Task: estimate the PET-MAD-S 1.6 (machine-learned potential) result for ScB₂N₃ (#187) (remark: doubtful: it includes the strain energy of another functional's geometry).
Answer: formation energy from the elements 0.18 eV atom⁻¹

Task: estimate the PBEsol result for Au₃Pd (#59) (on the lattice of Au3In).
Answer: electronic density of states near the Fermi level (within about 0.2 eV) 0.339 states/eV per atom

Task: estimate the SCAN result for ordered In₀.₅Al₀.₅N (#187) (at 16 GPa).
Answer: m_h* (harmonic average over directions) 0.587 m_e

In the lab, ZrO2 (monoclinic, P21/c) shows a smallest direct gap of 5.3 eV (electron energy loss spectroscopy).
Q: What does GW (G0W0 from PBE) give for rutile-type ZrO₂?
A: The calculated minimum direct energy gap is 5.198 eV.

Task: estimate the PET-MAD-S 1.6 (machine-learned potential) result for NbW₃S₈ (#187) (remark: doubtful: it includes the strain energy of another functional's geometry).
Answer: formation energy from the elements -0.99 eV atom⁻¹

Task: estimate the rev-vdW-DF2 result for hexagonal BN (+3% biaxial strain in the (0001) plane).
Answer: E_strain 49.73 meV/atom and average in-plane stress (tensile positive) 27.96 GPa

Task: estimate the rVV10 result for ordered SnZr₀.₅Ti₀.₅O₃ (#25) (+3% uniaxial strain along [010]).
Answer: calculated minimum direct energy gap 1.605 eV

Q: What does WC give for a two-dimensional (2D) nanosheet of SbVC₂?
A: The calculated minimum direct energy gap is 1.400 eV.

Q: What does rev-vdW-DF2 give for W2Mo2SeTe7 (P3m1)?
A: The formation energy from the elements is -0.20 eV atom⁻¹.

Task: estimate the PBE+D3(BJ) result for ordered WS₁.₅Se₀.₅ (#156) (-2.4% biaxial strain in the (0001) plane).
Answer: length of lattice vector a 3.108 Å, length of lattice vector c 12.39 Å, crystal density 8.694 g/cm^3, mean nearest-neighbour distance 2.416 Å, distance from selenium to the closest atom in its first coordination shell 2.516 Å and d_max from Se to its first coordination shell 2.516 Å

Task: estimate the r2SCAN result for Lu₂SSe₂ (#187).
Answer: calculated bandgap 1.28 eV

Task: estimate the PBE result for Ga₆AlSb₇ (#160).
Answer: length of lattice vector a 4.399 Å, length of lattice vector c 75.37 Å, crystal density 5.118 g/cm^3 and mean nearest-neighbour distance 2.692 Å